Simulation summary

Formula	Symmetry	Case	Functional	Calculated band gap [eV]	experiment
rock-salt GaN	Fm-3m	+1.5% biaxial strain in the (110) plane	HISS	2.36	unstrained GaN (hexagonal, P63mc): band gap = 3.4 eV
yttrium oxysulphide	P-3m1	at the lattice parameters of Bi2O2S	MVS	3.41	unstrained Y2O2S (P-3m1): band gap = 4.8 eV
calcium cyanamide	C2/m	-	DD-r2SCANH	6.04	-
ScGa2AsS3	Cm	-	HSE06 hybrid DFT	1.80	-
gallium aluminum nitride (GaAl2N3)	P-3m1	+1% uniaxial strain parallel to [11-20]	DFT-LDA	2.79	GaAl2N3 (alloy, P63mc): band gap = 4.87 eV (film, optical transmittance and reflectance)
Be3HgS2Se2	Pmm2	-	HISS	2.76	-
3R-molybdenum diselenide	-	-	r2SCAN+rVV10+SOC	0.98	MoSe2 (R3m): optical gap = 1.54 eV (nanostructure, 1 layer, photoluminescence)
zinc indium aluminum sulfide (Zn3InAlS6)	R3m	at the lattice parameters of Zn3GaAlS6	r2SCAN+D3(BJ)	0.51	-
Ca4Sr2TeSe5	C2	+1.12% shear, axes [100] and [010]	HSE06 hybrid DFT	2.82	-
Li2TlSbO4	I-42m	on the lattice of Li2TlAsO4	HSE06 hybrid DFT	2.39	-
GaBr2I	P63/mmc	-0.5% biaxial strain in the (11-20) plane	HSE06 hybrid DFT	1.81	-
silver zinc germanide (Ag4Zn2Ge)	Cmmm	-	r2SCAN meta-GGA	0.00	-
cubic perovskite BaRuO3	Pm-3m	-	PBEsol+DMFT	0.00	-
lead molybdenum fluoride (PbMoF6)	R-3m	at the lattice parameters of BaMoF6	LDA+SOC	0.00	-
barium silver selenide (BaAg2Se2)	P-3m1	-	DD-r2SCANH	1.90	-
Ta2Mo	Cmcm	-	vdW-DF3-opt2	0.00	-